We ran r²SCANh on TiSiO4 in P2 (+1.2% biaxial strain in the (001) plane) and found that its calculated lowest direct bandgap is 5.122 eV. We ran HSE06@PBE on Zr$_3$Sn$_3$N$_8$ (zirconium tin nitride) in R3 and found that its calculated lowest direct bandgap is 2.210 eV. When NaLiS$_2$ (sodium lithium sulfide) in P3m1 is calculated with WC, the calculated lowest direct bandgap is 1.121 eV. When KNaBr$_2$ (potassium sodium bromide) in P$\bar{3}$m1 is calculated with LDA, the calculated lowest direct bandgap is 3.808 eV. When Ba$_3$CdF$_8$ (barium cadmium fluoride) in Pm (-1.2% uniaxial strain along [100]) is calculated with HSE06@PBE, the calculated lowest direct bandgap is 7.049 eV. When AlB$_2$N$_3$ in Amm2 (at 3 GPa) is calculated with rev-vdW-DF2, the calculated lowest direct bandgap is 3.176 eV. When PbGePAs in R3m is calculated with PBE0, the calculated lowest direct bandgap is 1.713 eV. When GaAlAsSb in R3m (+2% biaxial strain in the (0001) plane) is calculated with HSE06@PBE, the calculated lowest direct bandgap is 0.678 eV. We ran PBE on GeSi$_9$ in I$\bar{4}$m2 (+0.8% uniaxial strain along [100]) and found that its calculated lowest direct bandgap is 0.438 eV. When NaKTaNbO$_6$ in R3 is calculated with PBE0, the calculated lowest direct bandgap is 4.405 eV. We ran GW (G0W0 from PBE) on wurtzite aluminium phosphide and found that its calculated lowest direct bandgap is 3.257 eV. Measurements on AlP (F-43m) find a smallest direct gap of 3.62 eV. We ran r²SCAN+rVV10 on CdSnGe$_2$O$_7$ in C2 (-2.4% biaxial strain in the (001) plane) and found that its calculated lowest direct bandgap is 2.888 eV. We ran HSE06@PBE on Ge$_2$InTaO$_6$ in P4/mmm and found that its calculated lowest direct bandgap is 2.931 eV. We ran PBEsol on o-hafnia in Pca2$_1$ (+2% uniaxial strain along [100]) and found that its calculated lowest direct bandgap is 4.440 eV. Experiment gives unstrained HfO2 (monoclinic, P21/c) a smallest direct gap of 5.61 eV (powder, 300 K, diffuse reflectance). We ran PBEsol on beta-zinc pyrovanadate (+2% biaxial strain in the (010) plane) and found that its calculated lowest direct bandgap is 2.223 eV. We ran PBE on CuAu-type InGaP$_2$ and found that its calculated lowest direct bandgap is 0.755 eV. In experiments on InGaP2 (alloy, F-43m), the band gap is 1.9 eV (295 K).